Simulation summary

| formula | symmetry | case | method | remark | result | observed |
|---|---|---|---|---|---|---|
| SnGeC14 | P-4m2 | +0.5% biaxial strain in the (001) plane | PBE | - | total energy per atom referenced to zero strain 0.776 meV/atom; direction-averaged in-plane stress σ_ip (positive for tension) 3.227 GPa | - |
| YScSi2O7 | C2/m | C2 order with 67% unlike pairs | SevenNet-0 (machine-learned potential) | - | modulus of rigidity (Hill average) 57.15 GPa; Hill-averaged Young's modulus 150.8 GPa; highest phonon frequency at q = 0 for the cell used in the calculation 1055 1/cm; energy difference ΔE with respect to the C2 arrangement having 100% dissimilar-atom pairs 2.364 meV/atom; VRH Poisson's ratio 0.319; aggregate compressional wave velocity V_P 7.698 km s⁻¹ | - |
| 24R-silicon carbide | - | under uniaxial strain of +1.2% in the [11̄00] direction | PET-OMAD-S+D3(BJ) (machine-learned potential) | - | mean atomic volume 10.2 A^3/atom | unstrained SiC (24-layer polytype, R3m): volume = 10.37 Å³/atom (diffraction) |
| AlAsGaP | R3m | ε_biax = -1% in the (112̄0) plane | PET-OMAD-S (machine-learned potential) | - | mean atomic volume 21.2 A^3/atom | - |
| MgZnO2 | R-3m | - | LDA | doubtful: it includes the strain energy of another functional's geometry | total energy with respect to the P4mm structure 7.12 meV/atom | - |
| AlAs₃Ga₂ | Imm2 | under biaxial strain of +1.6% in the (001) plane, other dimensions fixed | PBEsol | - | total energy per atom referenced to zero strain 5.627 meV/atom; direction-averaged in-plane stress σ_ip (positive for tension) 2.407 GPa | - |
| CdS₂Zn | Ima2 | ε_biax = -3% in the (100) plane | r2SCAN | - | electron band mass 0.18 m_0 | - |
| AgIrMoTi | Pmm2 | - | LDA | - | mass density 12.41 g/cm^3; nearest-neighbor distance averaged over all atoms 2.717 Å; lattice constant a 2.781 Å; lattice constant b 4.439 Å; c-axis length 4.813 Å; average Ti-site bond length (12 nearest neighbors) 2.757 Å | - |